Simulation summary

crystal & space group & system & method & remark & volume [Å³ per atom] & measured \\
\hline
MgMnCu4Cd2 & P4/mmm & - & PET-OMat-S (machine-learned potential) & - & 15 & - \\
tetragonal Cu1 Ga2 P1 S2 & I-4m2 & uniaxially strained by +4.5% along [001] & TM & doubtful: the cell isn't fully relaxed & 19 & - \\
tetragonal Ag$_5$Au$_2$ intermetallic & I4/mmm & -1% isotropic strain within the (100) plane & EAM (force field) & - & 17 & - \\
NbTe2 & P63/mmc & -1% biaxial strain in the (0001) plane & r2SCAN+D3(BJ) & - & 26 & unstrained NbTe2 (C2/m): volume = 26.20 Å³/atom (diffraction) \\
orthorhombic thiophosphoryl trifluoride & Pmn2$_1$ & - & r2SCAN+D3(BJ) & - & 18 & - \\
trigonal TiCo$_2$As$_2$ (titanium cobalt arsenide) & P-3m1 & uniaxially strained by +0.5% along [1-100] & r2SCAN & - & 15 & - \\
CoRu2Ni3GeSi5 & P4mm & - & PBEsol & - & 12 & - \\
trigonal Pt$_2$ZnGe$_2$ (platinum zinc germanide) & P-3m1 & - & HSE06 & - & 17 & - \\
trigonal Al2 As1 B1 Sb2 & P3m1 & - & PBEsol & - & 24 & - \\
monoclinic RbNaAg$_2$Se$_2$ (rubidium sodium silver selenide) & C2/m & - & HSE06 & - & 36 & - \\
triclinic YSc$_2$GaN$_4$ (yttrium scandium gallium nitride) & P1 & P1 ordering, 50% unlike pairs & r2SCAN & - & 12 & - \\
hexagonal Lu$_4$InGaN$_2$ (lutetium indium gallium nitride) & P-6m2 & - & MS0 & - & 18 & - \\
rhombohedral Co4 P4 S1 Se3 & R3 & - & PBEsol & - & 14 & - \\
tetragonal TaNbRu$_3$ intermetallic & I4mm & - & PET-MAD-S 1.6 (machine-learned potential) & - & 16 & - \\
tetragonal Cr1 Cs2 F2 I4 & I4/mmm & - & BEEF-vdW & - & 41 & - \\
tetragonal Y$_2$Ni$_3$ZnGe$_4$ (yttrium nickel zinc germanide) & P-4m2 & - & r2SCAN & - & 16 & - \\